First-principles data

HSE12s gives a 2D slab of rhombohedral ordered Zr0.75Ti0.25Te2 in R-3m, rhombohedral (3-layer slab) a calculated E_g of 0.0 eV.
SCAN+rVV10 gives tetragonal As1 Ca2 H1 in P4/nmm, tetragonal a calculated E_g of 1.1 eV.
HSE06 predicts that a (10-10)-oriented hexagonal Ca6 Ge1 Pd2 surface in P-62m, hexagonal (t_film = 13.4 Å) has a calculated E_g of 0.0 eV.
HISS gives monoclinic Nb2 Ru3 Ta10 in Cm, monoclinic a calculated E_g of 0.0 eV.
HSE06+D3(BJ) predicts that a sheet of ZrSeHI in R3m (1 layer) has a calculated E_g of 2.6 eV.
HSE03 gives a (110)-oriented tetragonal Pd4 Ru1 Sc5 surface in P4/mmm, tetragonal (t_film = 6.9 Å) a calculated E_g of 0.0 eV.
HSE06 predicts that a (010)-oriented orthorhombic ordered Zr0.6Ti0.4N surface in Immm, orthorhombic (t_film = 4.4 Å) has a calculated E_g of 0.0 eV.
PBEsol predicts that monoclinic B1 Ga4 N1 P4 in Cm, monoclinic has a calculated E_g of 0.4 eV.
HSE06 gives a (100)-oriented tetragonal As1 Be2 P1 Sr1 surface in I4mm, tetragonal (t_film = 7.4 Å) (remark: doubtful: the cells may differ in a second way, such as a distortion that only some of them made, so their differences needn't come from the stated change) a calculated E_g of 1.4 eV.
HSE06 predicts that orthorhombic Al1 Nb5 Pt1 W1 in Pmm2, orthorhombic has a calculated E_g of 0.0 eV.
HSE06 gives rhombohedral Al1 Bi2 La1 O6 in R3, rhombohedral a calculated E_g of 4.0 eV.
PBEsol+DMFT predicts that 1T-PdSe2 in P-3m1 has a calculated E_g of 0.0 eV. As measured, PdSe2 (layered pentagonal, Pbca) has a band gap of 0.5 eV (optical transmission and reflection).